First-principles data

Sn4Ge9Si3 [P3m1] by r2SCAN => cell volume per atom 25.2 Å^3/atom
orthorhombic ordered Ba₀.₅Sr₀.₅ZrO₃ [Pmm2, No. 25], -1% uniaxial strain along [010] by MACE-MPA-0 (machine-learned potential) => cell volume per atom 15.1 Å^3/atom
In5Ga3Se8 [P3m1] by r2SCAN+D3(BJ) => cell volume per atom 27.6 Å^3/atom
SiGe [P-3m1] by GFN1-xTB (tight binding) => cell volume per atom 23.1 Å^3/atom
cubic copper bromide CuBr [Pa3̄, No. 205], at 2 GPa by PET-OMAD-S (machine-learned potential) => cell volume per atom 18.8 Å^3/atom; vs experimental value: CuBr (F-43m) at ambient pressure: volume = 23.09 Å³/atom (diffraction)
pyrite-type PdAs₂ by PET-OMat-S (machine-learned potential) => cell volume per atom 18.7 Å^3/atom; vs experimental value: volume = 17.81 Å³/atom (diffraction)
trigonal HgTiNSb [P3m1, No. 156], at 4 GPa by CHGNet 0.3.0 (machine-learned potential) => cell volume per atom 22.3 Å^3/atom
δ-GaSe [P63mc], +3% biaxial strain in the (0001) plane by MACE-MPA-0+D3(BJ) (machine-learned potential) => cell volume per atom 25.8 Å^3/atom; vs experimental value: unstrained GaSe (P63mc): volume = 24.41 Å³/atom (diffraction)
monoclinic PtPdGeSi [Pm, No. 6], -3% uniaxial strain along [100] by PBEsol => cell volume per atom 15.2 Å^3/atom
Rb3CuO2 [P21/c] by PET-MAD-S 1.6 (machine-learned potential) => cell volume per atom 23.5 Å^3/atom; vs experimental value: volume = 23.79 Å³/atom (diffraction)
C54-TiSi₂ by PBEsol => cell volume per atom 13.8 Å^3/atom; vs experimental value: volume = 14.14 Å³/atom (diffraction)
monoclinic ordered Sn₀.₅GeSi₁.₅N₄ [C2/m, No. 12], +3.6% uniaxial strain along [100] by PBEsol => cell volume per atom 9.9 Å^3/atom
half-Heusler NiMnSb [F-43m], at 5 GPa by SevenNet-0 (machine-learned potential) => cell volume per atom 16.4 Å^3/atom; vs experimental value: NiMnSb (F-43m) at ambient pressure: volume = 17.23 Å³/atom (diffraction)
monoclinic ordered Ga₀.₅Al₀.₅Sb [Cm, No. 8] by PET-MAD-S 1.6 (machine-learned potential) => cell volume per atom 29.2 Å^3/atom
rhombohedral La-Pt-Zn-Ga compound LaPtZnGa [R3m, No. 160] by PET-OMAD-S (machine-learned potential) => cell volume per atom 20.7 Å^3/atom
Ge3Si [P-6m2] by LDA => cell volume per atom 21.2 Å^3/atom
orthorhombic ordered Sn₀.₅Ge₀.₅ [Pmna, No. 53], -0.5% biaxial strain in the (001) plane by r2SCAN => cell volume per atom 28.5 Å^3/atom
rhombohedral Co-Ni-Al compound CoNi₃Al₄ [R3̄m, No. 166], +3% biaxial strain in the (0001) plane by CHGNet 0.3.0 (machine-learned potential) => cell volume per atom 12.3 Å^3/atom
CoVSe4 [Cmmm], at 5 GPa by AM05 => cell volume per atom 17.8 Å^3/atom
BC8 Si, +1.5% biaxial strain in the (001) plane by PBE => cell volume per atom 18.9 Å^3/atom; vs experimental value: unstrained Si (Ia-3): volume = 18.26 Å³/atom (diffraction)
sinoite (Si₂N₂O) by PBE+D3(BJ) => cell volume per atom 11.8 Å^3/atom; vs experimental value: volume = 11.81 Å³/atom (diffraction)
orthorhombic ZrGe₂SiO₈ [Cmm2, No. 35] by PBEsol => cell volume per atom 9.9 Å^3/atom
hexagonal close-packed Os, at 7.5 GPa by MACE-MPA-0 (machine-learned potential) => cell volume per atom 14.0 Å^3/atom; vs experimental value: Os (P63/mmc) at ambient pressure: volume = 13.99 Å³/atom (diffraction)
triclinic Re₂O₄Cl₅ [P1, No. 1] by rev-vdW-DF2 => cell volume per atom 21.8 Å^3/atom; vs experimental value: volume = 22.82 Å³/atom (diffraction)